First-principles data

At the r2SCAN meta-GGA level, MgNi2O4 (I4_1/amd) shows a largest local moment of 0.85 μB, a volume magnetization μ_0M of 0.34 T, an abs(P(E_F)) of 100 % and an energy gain of the FM state over the most stable alternative spin configuration of 5 meV per magnetic atom.
At the r2SCAN meta-GGA level, H4Li2Mg (Cmmm) shows a first-step weight loss due to H2 release of 4.78 %.
At the r2SCAN meta-GGA level, Zr2TcRh (Fm-3m) shows a magnetization M of 0.00 Bohr magnetons per atom.
According to r2SCAN meta-GGA, As2TeSe2 (Pmn21) has a formation energy per atom of -0.09 eV atom⁻¹.
According to r2SCAN meta-GGA, Ba2O3Sr (Immm) has a formation energy per atom of -2.82 eV atom⁻¹.
At the the relaxation of a second structure type (r²SCAN) level, chalcopyrite As2CdSn (I-42d) shows a DFT bandgap difference (α-NaFeO2 type minus original structure) of 0.00 eV and a relative volume change on going to the α-NaFeO2-type phase of -19.7 %.
At the PBEsol+DMFT at 600 K with a fixed double counting, paramagnetic level, B2BeRh5Sc2 (P4/mbm) (double counting: fixed, bands: pbesol, kelvin: 600) shows a paramagnetic DMFT band gap of 0.0 eV, a DMFT mass enhancement of 1.07, a coefficient of the T-linear electronic heat capacity per formula unit in DMFT of 8.1 mJ/(mol K²), a DMFT local moment m_loc on long timescales of 0.06 μB and an equal-time local moment from DMFT of 1.238 μB.
Experiment gives BiO3Sc (C2) a volume of 13.73 Å³/atom (diffraction). At the r²SCAN+rVV10 level, BiO3Sc (R3c) shows a volume per atom of 13.6 A^3/atom.
According to r2SCAN meta-GGA, Mn5Co6Si (Immm) has a crystal density of 8.06 g cm⁻³, an E_hull (compound itself excluded from the hull) of 49 meV per atom, a cohesive energy of 4.34 eV atom⁻¹ and a total density of states (TDOS) at E_F of 0.49 per eV per atom.
As measured, Fe3Pt (Pm-3m) has a saturation moment per atom of 2.2 μB (Cu3Au (L1_2) type, ordered, extrapolated to 0 K, magnetization). According to r2SCAN meta-GGA, L12 Fe3Pt has a magnetization M of 2.34 Bohr magnetons per atom.
According to r²SCAN+rVV10, BaMnSe3 (C2/c) has a magnetization M of 0.00 Bohr magnetons per atom.
At the r²SCAN+rVV10 level, Pt5SiSn (P4/mmm) shows a G-modulus of 82 GPa and an elastic modulus of 221 GPa.
According to r2SCAN meta-GGA, B2HfNi2 (I4/mmm) has a formation energy per atom of -0.68 eV atom⁻¹.
At the PBEsol+DMFT at 600 K with a fixed double counting, paramagnetic level, MnSn2 (I4/mcm) shows a paramagnetic DMFT band gap of 0.0 eV, a highest DMFT-calculated instantaneous local moment along the quantization axis of 3.22 μB and a DMFT long-time local moment along one axis in the paramagnetic state, maximum over sites of 2.90 μB.
At the r²SCAN+rVV10 level, the (001) surface of KAg4F5 (I4/m) shows an IP of 5.56 eV.
At the r2SCAN meta-GGA level, the Al2As3Ga(010) surface (Cc) shows a surface energy γ of 0.78 J/m2.
At the r2SCAN meta-GGA level, the GaGdZn(11-24) surface (P6_3/mmc) shows an E_vac − E_F of 3.53 eV.
At the HSE06 hybrid DFT level, Cd2CuGaSe4 (I-42m) shows a calculated smallest direct band-gap energy E_g,dir of 1.32 eV and a calculated electronic band gap E_g with SOC included of 1.23 eV.
According to r2SCAN meta-GGA, CuGa3P2Se2 (C2) has a volume per atom of 21.1 A^3/atom.
Experiment gives TeZn (zincblende, F-43m) a formation enthalpy of -119.2 kJ/mol (298 K). According to HSE06+D3, hexagonal TeZn (P6_3mc) has a formation energy per atom of -0.52 eV atom⁻¹.
According to r2SCAN meta-GGA, ErHf2Sn (Cmcm) has a crystal density of 10.78 g cm⁻³, an E_hull (compound itself excluded from the hull) of -42 meV per atom and a total density of states (TDOS) at E_F of 0.60 per eV per atom.
At the r²SCAN+rVV10 level, Ga4Sb2SeSn (I-42m) shows a volume per atom of 27.5 A^3/atom.
At the PBEsol+DMFT at 600 K with a fixed double counting, paramagnetic level, InMn2Ti3 (P4/mmm) shows a paramagnetic DMFT band gap of 0.0 eV, a DMFT mass enhancement of 1.24, a coefficient of the T-linear electronic heat capacity per formula unit in DMFT of 10.2 mJ/(mol K²), a highest DMFT-calculated instantaneous local moment along the quantization axis of 1.85 μB and a DMFT local moment m_loc on long timescales of 0.19 μB.
Experimentally, Ba3In2O6 (I4/mmm) has a band gap of 2.8 eV (tetragonal, powder). According to HSE06 hybrid DFT, Ba3In2O6 (I4/mmm) has a calculated smallest direct band-gap energy E_g,dir of 2.84 eV and a calculated electronic band gap E_g with SOC included of 2.10 eV.
At the r²SCAN+rVV10 level, BiInS2 (P21/m) shows a magnetization M of 0.00 Bohr magnetons per atom.
Measurements on Ba2MnO6W (Fm-3m) find an ordered moment of 4.5 μB (for Mn, give or take 0.1, at 2 K, by neutron diffraction, on a powder). At the HSE06 hybrid DFT level, double perovskite Ba2MnO6W shows a largest local moment of 4.25 μB, a volume magnetization μ_0M of 0.00 T and an energy gain of the FM state over the most stable alternative spin configuration of -8 meV per magnetic atom.
According to derived from r²SCAN and from the RPA on formation and cohesion (on r²SCAN's orbitals), CuPd6Te (C2/m) has a shift in formation energy E_f on going from DFT to RPA of -0.033 eV atom⁻¹.
According to r2SCAN meta-GGA, CrGe3Ti4 (I4/mcm) has a bulk modulus of 134 GPa.
Measurements on BaHgS2 (Pmc21) find a density of 5.92 g/cm³ (measured density). According to r²SCANh, BaHgS2 (Pmc21) has a calculated smallest direct band-gap energy E_g,dir of 2.06 eV, a calculated electronic band gap E_g with SOC included of 1.99 eV, a crystal density of 5.88 g cm⁻³ and an E_hull (compound itself excluded from the hull) of -32 meV per atom.
At the r2SCAN meta-GGA level, Ir3Mn (P6_3/mmc) shows a calculated E_gap of 0.00 eV.
According to r2SCAN meta-GGA, Li4O5W (I4) has a crystal density of 5.48 g cm⁻³, an E_hull (compound itself excluded from the hull) of 30 meV per atom and a cohesive energy of 5.21 eV atom⁻¹.
At the r2SCAN meta-GGA level, AlBCu2O4 (I-4) shows a magnetization M of 0.00 Bohr magnetons per atom.